Computed values

Ca₂As₃PN₈ (space group P1, no. 1) by DFT-PBEsol -> shear modulus (Hill average) 39.97 GPa, Young's modulus (Hill average) 101.3 GPa, highest zone-centre vibration of the computed cell 1014 cm⁻¹, energy of mixing from CaP2N4 and CaAs2N4 in the Cc structure 12.01 meV/atom, Poisson's ratio (Hill average) 0.267, longitudinal speed of sound in a polycrystal 5.591 km/s
CdPt₂B (space group P3̄m1, no. 164) by DFT-HSE06 (remark: without LO-TO splitting) -> highest zone-center phonon frequency 480 cm-1
TiHfSi (space group I4/mmm, no. 139) by MACE-MPA-0 (machine-learned potential) -> formation energy -0.7 eV/atom
Pt₄YMg (space group F4̄3m, no. 216) by DFT-HSE06 -> density of states within about 0.2 eV of the Fermi level 0.348 states/eV per atom, shear modulus (Hill average) 62.49 GPa, Young's modulus (Hill average) 167.6 GPa, elastic constant C11 239.0 GPa, elastic constant C12 144.2 GPa, elastic constant C44 75.17 GPa
CuAuSb₂ (space group Amm2, no. 38) by DFT-r2SCAN -> volume 23 Å³/atom
Zn₃S₂Te (space group I4̄m2, no. 119), ε_[001] = -1%, uniaxial by PET-OMat-S (machine-learned potential) -> volume 23 Å³/atom
In₂K₃Br₅ (space group I4/mmm, no. 139), +2.25% shear deformation between [110] and [001] by DFT-PBEsol -> lowest optical phonon at the zone centre (negative if imaginary) 14.70 cm⁻¹
SnHgAg₂S₃Se (space group Cm, no. 8) by DFT-r2SCAN -> lattice constant a 8.290 Å, lattice constant b 8.165 Å, lattice constant c 7.298 Å, density 5.781 g/cm³, mean distance to the nearest neighbour 2.490 Å, β of the conventional cell 124.3 °
AlInP₂ (space group P4̄m2, no. 115), biaxially strained by +1% in the (001) plane by DFT-PBEsol -> energy relative to the unstrained cell 1.444 meV/atom, mean in-plane stress, positive in tension 1.024 GPa
GaAsO₄ (space group C222₁, no. 20) by MACE-MPA-0 (machine-learned potential) -> volume 17 Å³/atom; vs experiment: GaAsO4 (P3121): volume = 13.61 Å³/atom (173 K, diffraction)
Mn₂Sr₂OTe₂F₂ (space group I4/mmm, no. 139), ε_[110] = -0.5%, uniaxial by sX-LDA -> net magnetic moment 0.0 μB/atom
Ga₂InCu₃Te₆ (space group Cm, no. 8) by DFT-r2SCAN -> volume 28 Å³/atom